Computed values

MnCoPd₂ (No. 47), -0.5% uniaxial strain parallel to [001] | GGA-PBE | net moment 1.58 μB/atom
full-Heusler CrCo₂Al | DFT-LDA | net moment 0.75 μB/atom; vs measured: saturation moment per atom = 0.375 μB (L2_1, polycrystal, annealed 1200 K, 24 h)
Pb2TiNbO6 (P4/mmm) | GGA-PBE (remark: doubtful) | net moment 0.03 μB/atom
Hf₂WTiO₈ (No. 6) | revPBE | net moment 0.08 μB/atom
PdNiAg2 (Pmmm), +1.6% biaxial strain in the (010) plane, other dimensions held | GGA-PBEsol | net moment 0.12 μB/atom
MnS₂ (No. 227) | TPSS | net moment 0.97 μB/atom
SmTiO₂S (No. 123) | r²SCAN | net moment 1.17 μB/atom
KMnBi (No. 129) | r2SCAN+rVV10 | net moment 0.00 μB/atom
MnO₂ (No. 141) | PBE+D3(BJ) (remark: not the ground state) | net moment 1.00 μB/atom
TiZn₂ (No. 227) | GGA-PBEsol | net moment 0.35 μB/atom
YbReMnSb₂ (No. 156) | MS2 (remark: 4f moments left out) | net moment 0.60 μB/atom
spinel ZnCr₂S₄, -1.5% strain along the [001] axis, no transverse cell relaxation | r²SCAN | net moment 0.86 μB/atom; vs measured: unstrained ZnCr2S4 (Fd-3m): saturation moment per atom = 0.8571 μB (single crystal, in a saturating field, 1.5 K, pulsed-field magnetisation)